vdW-DF-C09 predicts that a freestanding sheet of SbVN₂Cl₂ (R3m) (1 monolayer) (remark: doubtful: it includes the strain energy of another functional's geometry) has a formation energy of -0.63 eV/atom.

Experimentally, TiO2 (rutile, P42/mnm) has a mean surface energy of 2.2 J/m² (calorimetry). DFT-PBEsol gives the (001) face of TiO₂ (titanium dioxide) (Pnma) (film thickness 4.5 Å) a surface energy of 0.79 J/m2.

DFT-PBEsol gives GaIn₅As₂P₄ (P1) a mean distance from In to its 4 nearest neighbours of 2.574 Å.

DFT (r2SCAN) predicts that the GaPtY(101̄0) surface (P6̄2m) (film thickness 6.3 Å) has a mean distance to the nearest neighbour of 2.696 Å, a distance between the film's outermost nuclei of 4.848 Å and a shortest distance between two atoms of 2.598 Å.

Experiment gives Sn7La3 (Cmmm) a = 4.578, b = 26.284, c = 4.68 Å (polycrystal, powder X-ray diffraction, on the paper's own axes). DFT (LDA) predicts that Sn₇La₃ (Cmmm) has a lattice constant a of 4.527 Å, a lattice constant b of 25.57 Å, a lattice constant c of 4.616 Å, a density of 7.754 g/cm³, a mean distance to the nearest neighbour of 3.191 Å and a shortest distance between two atoms of 3.021 Å.

DFT (r2SCAN) gives the (110) face of tetrataenite (NiFe) (film thickness 3.5 Å) a density of states within about 0.2 eV of the Fermi level of 0.896 states/eV per atom, a spin polarisation near the Fermi level of -66.15 % and a largest spin moment on one atom of 3.110 μB.

DFT-PBE gives a substitutional sulfur impurity at the nitrogen site (site 1 of 3) in Nb₄TaN₅ (P6̄m2) (1/20 substitution) (remark: doubtful: it includes the strain energy of another functional's geometry) a substitution energy of 2.17 eV.

DFT (LDA) gives a sheet of CrBr2 (C2/m) (2 layers) (remark: not the ground state) an ionization potential of 4.94 eV.

DFT-PBEsol predicts that a substitutional manganese impurity at the gallium site (site 1 of 4) in Ga₂InN₃ (P3m1) (1/12 substitution) has a lattice constant a of 3.304 Å, a lattice constant c of 16.14 Å, a mean distance from the doped site to its 4 nearest neighbours of 1.978 Å and a change in volume per atom of 0.185 %.

GFN1-xTB (tight binding) predicts that a neutral vacant germanium site (next to 1 C) in Ge₃Si₃C₂ (R3m) (32-atom supercell) has a density of states within about 0.4 eV of the Fermi level of 0.180 states/eV per atom.

Experimentally, SiC (phase not stated) has a band gap of 2.86 eV (indirect). HSE06@PBE gives SiC (silicon carbide) (Cm) a calculated widest gap near the Fermi level of 3.032 eV and a calculated gap between filled and empty levels of 3.032 eV.

DFT (r2SCAN) predicts that a substitutional germanium impurity at the antimony site (site 1 of 2) in In₇As₄Sb₃ (P1) (1/6 substitution) has a lattice constant a of 6.272 Å, a lattice constant b of 7.674 Å, a lattice constant c of 9.913 Å, a mean distance from the doped site to its 4 nearest neighbours of 2.629 Å and a change in volume per atom of -1.728 %.

DFT (r2SCAN) gives InGa3AlP5 (R3m) (remark: doubtful) an electron effective mass of 0.32 m_e.

WC predicts that the beta-silicon nitride(0001) surface (P6₃/m) (film thickness 4.4 Å) has an ionization potential of 5.87 eV.

DFT-PBEsol predicts that NiCo₂V (R3̄m) has a volume of 10.5 Å³/atom.

DFT-PBE predicts that the Ti₂ZrHfN₄(100) surface (I4/mmm) (film thickness 11.0 Å) (remark: doubtful: it includes the strain energy of another functional's geometry) has a surface energy of 1.29 J/m2.

SevenNet-l3i5 (machine-learned potential) predicts that Ni₂Ti₂GeSi (Pmn2₁) has a bulk modulus of 162 GPa.

DFT-PBE gives a freestanding sheet of Bi₂Se₂Te an ionization potential of 5.95 eV.

DFT-PBEsol predicts that GeSi₂N₄ (P2₁/m) has an electron effective mass of 0.42 m_e.

BLYP predicts that the NiPdGe₂(010) surface (Pmc2₁) (film thickness 12.0 Å) has a work function of 4.03 eV.

PET-OMat-S (machine-learned potential) predicts that neutral antisite silicon on the tin sublattice in zinc-blende SiSn (supercell size: 32 atoms, chemical potential limit: Sn-rich) has a formation energy of -0.29 eV.

DFT (LDA) gives a substitutional indium impurity at the germanium site in GeSi₃C₃Sn (P3m1) (1/4 substitution) a density of states within about 0.4 eV of the Fermi level of 0.175 states/eV per atom.

DFT-PBE predicts that the MoWSi₄(101) surface (P4/mmm) (film thickness 8.9 Å) (remark: doubtful: it includes the strain energy of another functional's geometry) has a surface energy of 2.22 J/m2.

DFT (LDA) gives Ge2SnSi3N8 (C2) a volume of 10.7 Å³/atom.

DFT-PBEsol gives a neutral vacant boron site (site 1 of 2) in AlZnIr₄B₄ (C2/m) (30-atom supercell) a mean outward shift of the defect site's first shell of neighbours of -0.012 Å and a largest shift of a host atom of 0.080 Å.

DFT (r2SCAN) gives beta-Sn3N4 (P63/m) a volume of 16.7 Å³/atom.

DFT-PBEsol gives Zr₃C₂ (R3̄c) a lattice constant a of 5.704 Å and a lattice constant c of 16.06 Å.

DFT-PBE gives the (11-20) surface of Al2NP (P3m1) (6.9 Å film) a calculated band gap of 1.54 eV.

DFT (LDA) gives the antifluorite potassium selenide(111) surface (film thickness 17.2 Å) a mean distance to the nearest neighbour of 3.218 Å, a distance between the film's outermost nuclei of 15.10 Å and a shortest distance between two atoms of 3.207 Å.

DFT-PBE predicts that the MnKS₂(001) surface (C2/c) (film thickness 9.7 Å) has a work function of 4.53 eV.

PET-OMat-S+D3(BJ) (machine-learned potential) gives a neutral vacant bismuth site in Bi₂SnSb₂Te₇ (P3̄m1) (relative to the pure elements, supercell of 36 atoms) a formation energy of 1.44 eV.

DFT (r2SCAN) gives the TiHfSi₂(010) surface (P2₁/m) (film thickness 7.4 Å) a work function of 3.75 eV.